| Compound | Symmetry | System | Method | Volume [Å³/atom] | measured |
|---|---|---|---|---|---|
| SrCl₂ (strontium chloride) | P6₃/mmc, no. 194 | - | PET-OMAD-S+D3(BJ) (machine-learned potential) | 22.9 | SrCl2 (Fm-3m): volume = 28.23 Å³/atom (diffraction) |
| AgCuHgGeSe₄ | Ama2, no. 40 | - | GGA-PBEsol | 24.5 | - |
| Au3AgSn3 | Cm | +1% biaxial strain in the (100) plane | GGA-PBEsol | 21.7 | - |
| Mg₄Sn₃S₇ (magnesium tin sulfide) | Imm2, no. 44 | pressure: 1 GPa | r2SCANh | 20.6 | - |